Computed values

rhombohedral Br₃Cr by DFT (LDA) → highest spin magnetic moment among all atomic sites 2.892 μB [expt.: ordered moment 2.74 μB (for Cr, extrapolated to 0 K, by neutron diffraction, on a powder)]
monoclinic HfO₄Zr in P2₁ by DFT-PBE → computed widest band gap in the vicinity of the Fermi level 3.750 eV, computed HOMO-LUMO energy gap ΔEHL 3.750 eV
rhombohedral CuNa₃O₂ in R-3c by PBEsol+U → computed band gap 2.0 eV
NbMoAs2 in P-3m1, neutral As-on-Nb antisite (site 1 of 2), 32-atom cell by DFT-PBE → average DOS within approximately ±0.4 eV of the Fermi level 0.465 states/eV per atom